First-principles data

A (110) surface slab of mercury selenide (HgSe) (about 9 Å thick, with S for the outermost Se) was studied in WC, where its valence band maximum below the vacuum level equals 5.5 eV.
Within r2SCAN meta-GGA, zinc at the gallium position (site 3 of 4) in trigonal Ga4Al2N3As3 (space group P3m1) (1 in 12) is found to have a density of states within about 0.4 eV of the Fermi energy of 0.073 states/eV per atom.
Within DFT (PBEsol), AgPbSn (space group Fmmm) is found to have a density of states within about 0.2 eV of the Fermi energy of 0.390 states/eV per atom.
A neutral Te vacancy (site 2 of 6) in Ge3Bi2Te6 (space group Cm) (33-atom cell, from the pure elements) was studied in rVV10, where its energy of formation equals 2.0 eV.
Within DFT (PBEsol), a (100) surface slab of ordered Ga0.4Al0.6As (about 8 Å thick ({110} on the underlying cubic axes)) is found to have an electron affinity of 4.1 eV.
Within DFT (PBEsol), the (0 1 0) surface plane of orthorhombic thallium metavanadate (TlVO3) (space group Pbcm) (11.0 Å film) is found to have a valence band maximum below the vacuum level of 6.9 eV.
A neutral Mo vacancy (next to 6 Te) in Mo2SeTe3 (space group P3m1) (24-atom cell, from the pure elements) was studied in MACE-MPA-0 (machine-learned potential) (remark: doubtful: it includes the strain energy of another functional's geometry), where its energy of formation equals 2.1 eV.
Within DFT (PBEsol), the rhombohedral In2CS (11-20) surface (space group R3m) (3.8 Å film) is found to have a surface formation energy of 0.7 J m⁻².
Within PBE+D3(BJ), a neutral vacant tellurium site in rhombohedral Sb2Se2Te (space group R3m) (under +2% of biaxial strain in the (0001) plane, 35-atom cell) is found to have an average outward displacement of the defect's nearest neighbors of -0.147 Å and a maximum atomic displacement in the host lattice of 0.190 Å.
2H-tungsten ditelluride was studied in DFT (PBE), where its calculated direct band gap equals 1.030 eV.
Within PBE+D4, a neutral vacant aluminum site (next to 6 Al, 1 Cd and 3 Cu) in orthorhombic Cu3CdAl8 (space group Cmmm) (24-atom cell) is found to have a density of states within about 0.4 eV of the Fermi energy of 0.313 states/eV per atom.
Measurements on bulk CrSiTe3 (layered rhombohedral R-3) find a band gap of 0.4 eV (single crystal, 300 K, UV-visible absorption). Within DFT (PBE), a sheet of CrSiTe3 (space group R-3) (2 layers) is found to have a calculated E_gap of 0.4 eV.
A neutral Co-on-Ir antisite in IrCo3 (space group P-6m2) (36-atom cell, Co-rich) was studied in MACE-MPA-0 (machine-learned potential), where its energy of formation equals 0.0 eV.
triclinic Zr2TaWC4 (space group P-1) was studied in rSCAN, where its density of states within about 0.4 eV of the Fermi energy equals 0.300 states/eV per atom.
Within r2SCAN meta-GGA, the tetragonal RuRhAl2 (1 1 0) surface (space group P4/mmm) (4.2 Å film) is found to have a density of states within about 0.2 eV of the Fermi energy of 0.819 states/eV per atom.
Within HSE06 hybrid DFT, the orthorhombic ordered Ta0.5Nb0.5N (1 0 0) surface (space group Imm2) (8.7 Å film) (remark: doubtful: the step to a band edge, which was taken from another method's bands, may not hold here) is found to have a calculated E_gap of 0.0 eV.
the cubic lithium antimonide (1 1 0) surface (11.5 Å film) was studied in DFT (PBEsol), where its surface formation energy equals 0.6 J m⁻².
Gold at the platinum position in orthorhombic platinum silicide (1 in 16) was studied in PW91, where its density of states within about 0.4 eV of the Fermi energy equals 0.255 states/eV per atom.
The (1 0 0) surface plane of costibite (cobalt antimony sulfide) (3.6 Å film) was studied in DFT (PBEsol), where its mean distance to the closest neighbouring atom equals 2.237 Å, its height difference between the highest and lowest nuclei in the film equals 2.538 Å and its minimum atomic pair distance r_min equals 2.116 Å.
the rhombohedral PbCdSeTe (11-20) surface (space group R3m) (8.7 Å film) was studied in revTPSS (remark: doubtful: it includes the strain energy of another functional's geometry), where its surface formation energy equals 0.3 J m⁻².
Within r²SCAN+rVV10, the orthorhombic Mg2HgZnO4 (0 1 0) surface (space group Amm2) (4.0 Å film) (remark: doubtful: the cells may differ in a second way, such as a distortion that only some of them made, so their differences needn't come from the stated change) is found to have a workfunction of 4.9 eV.
Neutral antisite zirconium on the hafnium sublattice in tetragonal ordered Hf0.5Zr0.5C (space group P4/mmm) (32-atom cell) was studied in DFT (PBE), where its average outward displacement of the defect's nearest neighbors equals 0.013 Å and its maximum atomic displacement in the host lattice equals 0.013 Å.
orthorhombic MgTiSnO5 (space group Cmc21) was studied in DFT-LDA (remark: doubtful), where its directional harmonic mean hole mass ⟨1/mh*⟩⁻¹ equals 1.662 m₀.
Within WC, a neutral vacant cesium site in Laves phase CsBi2 (24-atom cell) (remark: doubtful) is found to have a density of states within about 0.4 eV of the Fermi energy of 0.385 states/eV per atom.
Within r2SCAN meta-GGA, tetragonal K4Ta2Sb2O11N (space group P4mm) (middle pair) (remark: doubtful: it includes the strain energy of another functional's geometry) is found to have a binding energy Eb of the defect pair (negative for attraction) of -0.679 eV.
Neutral antisite molybdenum on the tungsten sublattice in trigonal WMoS3Se (space group P3m1) (24-atom cell, from the pure elements) was studied in optB88-vdW, where its energy of formation equals -0.3 eV.
monoclinic Co2Au2In3Al3 (space group Pm) was studied in PET-OMat-S (machine-learned potential), where its mean atomic volume equals 18 Å^3/atom.
Arsenic at the tin position in rhombohedral Au2In3Sn (space group R3m) (1 in 4) was studied in r2SCAN meta-GGA, where its density of states within about 0.4 eV of the Fermi energy equals 0.338 states/eV per atom.
Within HSE06@PBE, a 2D form of monoclinic ordered W0.5Mo0.5O3 (space group Pm) (2 layers) (remark: doubtful) is found to have an electron affinity of 6.5 eV.
Within DFT (PBEsol), matteuccite (NaH3SO5) is found to have a calculated E_gap of 5.6 eV.
Within vdW-DF-cx, the (11-20) surface plane of rhombohedral silver chromium disulfide (AgCrS2) (space group R3m) (5.2 Å film) (remark: doubtful: it includes the strain energy of another functional's geometry) is found to have a surface formation energy of 1.0 J m⁻².
rhombohedral BiSbTe3 (space group R3m) was studied in PBE+D3 (remark: doubtful: the gap is so narrow that the bands may be crossed or inverted), where its calculated direct band gap equals 0.100 eV.